- Li9P2N in R-3m: optB88-vdW calculated band gap 1.2 eV
- orthorhombic zinc silicon nitride(010) slab, thickness t = 9.5 Å: RPBE calculated band gap 2.5 eV
- WMoO<sub>6</sub> in Pmc2<sub>1</sub>, orthorhombic, 2D sheet, 2 ML: LDA calculated band gap 0.6 eV
- Al<sub>2</sub>PAs in Pmn2<sub>1</sub>, orthorhombic: PBE0 calculated band gap 2.8 eV
- 1T-niobium diselenide in P-3m1, trigonal, 2D sheet, 4 ML: GGA-PBE calculated band gap 0.0 eV [observed: bulk NbSe2 (2H, P63/mmc): band gap 0 eV (a metal, no gap)]
- CrPS<sub>4</sub> (chromium thiophosphate) in C2/m, monoclinic: r2SCAN+rVV10 calculated band gap 1.1 eV [observed: optical gap 1.4 eV (optical absorption edge)]
- collapsed tetragonal Ca122(100) slab, thickness t = 3.9 Å: LDA (remark: doubtful) calculated band gap 0.0 eV
- t-hafnium oxide(100) slab, thickness t = 5.3 Å: rev-vdW-DF2 calculated band gap 2.4 eV [observed: HfO2 (phase not stated): band gap 5.6 eV (approximate, gate dielectric)]
- GaAlAs<sub>2</sub>(11-20) slab in P3m1, trigonal, thickness t = 8.0 Å: PBE+D4 calculated band gap 1.4 eV
- In<sub>2</sub>AlGaO<sub>6</sub> in R3, rhombohedral: HSE06@PBE calculated band gap 3.8 eV
- InGaAl2P4(11-20) slab in P3m1, #156, 3.9 Å film: SCAN calculated band gap 2.3 eV
- VFe in R-3m, rhombohedral: GGA-PBEsol calculated band gap 0.0 eV
- γ′-Pt<sub>3</sub>Al: GGA-PBE calculated band gap 0.0 eV
- zincblende silicon carbide(110) slab, H-passivated thin film, t = 12.3 Å: GGA-PBEsol calculated band gap 1.7 eV [observed: bulk SiC (3C, F-43m): band gap 2.36 eV (298 K)]
- In (indium) in Im-3m, cubic, (110) surface plane, thickness t = 13.1 Å: PW91 calculated band gap 0.0 eV [observed: bulk In (I4/mmm): band gap 0 eV (a metal, no gap)]
- SiAs, sheet: LDA calculated band gap 1.5 eV
- 2H-aluminum nitride: revTPSS calculated band gap 4.0 eV [observed: band gap 6.2 eV (wurtzite, 298 K)]
- Mg<sub>2</sub>STe in P-6m2, hexagonal: GW (G0W0@PBE) calculated band gap 2.0 eV
- Ca<sub>3</sub>S<sub>2</sub>Se(11-20) slab in P-6m2, hexagonal, thickness t = 6.0 Å: LDA calculated band gap 1.7 eV
- Y<sub>3</sub>InN<sub>4</sub> in Pm-3m, cubic: GGA-PBEsol calculated band gap 0.0 eV
- wurtzite magnesium telluride(10-10) slab, thickness t = 4.0 Å: GGA-PBE calculated band gap 2.8 eV [observed: bulk MgTe (β, wurtzite, P63mc): band gap 3.49 eV (direct)]
- HfZrO<sub>4</sub> (HZO) in Pmmn, orthorhombic: HSE06@PBE calculated band gap 6.2 eV
- Sr<sub>2</sub>CN<sub>2</sub>Cl<sub>2</sub>(010) slab in C2/m, monoclinic, thickness t = 4.2 Å: GGA-PBEsol calculated band gap 3.3 eV
- CsGeBr<sub>2</sub>Cl in Cm, monoclinic: HSE06@PBE calculated band gap 1.9 eV